DFT results

## YSi2VO8 (I-4m2), on the lattice of InSi2VO8
RPBE results
calculated Eg: 0.88 eV

## SrIr2 (Fd-3m, no. 227)
r2SCAN results
density of states within about 0.2 eV of the Fermi energy: 0.960 states/eV per atom

## WSeTe, sheet
PBE results
EA: 3.50 eV

## trigonal Se (P3_121, no. 152), uniaxial strain ε = +2% along [11-20]
r2SCAN+D3(BJ) results
electron band mass: 0.23 mₑ

## ScNbO4 (P2_1, no. 4)
PBEsol results
mass density: 5.191 g cm⁻³
average distance from each atom to its closest neighbor: 2.000 Å
unit-cell edge length a: 5.005 Å
b lattice parameter: 5.045 Å
c: 5.194 Å
lattice angle β of the conventional cell: 100.1 degrees

## Si7Ge4Sn3 (Cm, no. 8), under biaxial strain of +2.4% in the (010) plane
PBE results
calculated Eg: 0.00 eV

## Li4Ru3NiO8 (R-3m)
LDA results
density of states within about 0.4 eV of the Fermi energy: 0.559 states/eV per atom
spin polarisation near the Fermi level: -29.18 %
highest spin moment of any atom: 1.473 μ_B

## LiAg2Al (Fm-3m, no. 225)
PET-MAD-S 1.6 (machine-learned potential) results
average volume per atom: 15.6 Å^3/atom
observed: volume 15.74 Å³/atom (diffraction)